{"formula": "Ta6GeSb", "sg": "No. 200", "xc": "r2SCAN", "bulk modulus B [GPa]": 201}
{"formula": "Al4Si3O12", "sg": "No. 12", "xc": "r2SCAN", "bulk modulus B [GPa]": 235}
{"formula": "Fe4Co8Ga3Si", "sg": "R-3m", "xc": "r2SCAN", "bulk modulus B [GPa]": 213}
{"formula": "ordered AlTiTa0.625Nb0.375O6", "sg": "No. 8", "xc": "r2SCAN", "bulk modulus B [GPa]": 212}
{"formula": "CsK2Fe8Te8", "sg": "No. 71", "xc": "r2SCAN", "bulk modulus B [GPa]": 22}
{"formula": "Rb3NaEr2(IO3)F9", "sg": "No. 160", "xc": "r2SCAN", "bulk modulus B [GPa]": 48}
{"formula": "CuMg2Se6", "sg": "No. 58", "xc": "r2SCAN+rVV10", "bulk modulus B [GPa]": 60}
{"formula": "VGaSi", "sg": "No. 63", "xc": "r2SCAN+D4", "bulk modulus B [GPa]": 159}
{"formula": "In4Te2S", "sg": "No. 166", "xc": "r2SCAN+rVV10", "bulk modulus B [GPa]": 44}
{"formula": "Sc4AlN4", "sg": "No. 139", "xc": "r2SCAN", "bulk modulus B [GPa]": 190}
{"formula": "Cs2CaH4", "sg": "No. 139", "xc": "r2SCAN", "bulk modulus B [GPa]": 16}
{"formula": "Cs2RbBi", "sg": "No. 194", "xc": "r2SCAN+rVV10", "bulk modulus B [GPa]": 10}
{"formula": "LiAgSb", "sg": "No. 216", "xc": "r2SCAN", "bulk modulus B [GPa]": 54}
{"formula": "ordered In0.5Ga0.5N", "sg": "No. 33", "xc": "r2SCAN", "bulk modulus B [GPa]": 166}
{"formula": "aluminum orthoborate", "sg": "No. 182", "xc": "r2SCAN", "bulk modulus B [GPa]": 218, "expt.": "AlBO3 (R-3c): bulk modulus = 207.2 GPa (synchrotron powder XRD in a diamond anvil cell at room temperature)"}
{"formula": "HgCdZn", "sg": "No. 107", "xc": "r2SCAN+rVV10", "bulk modulus B [GPa]": 62}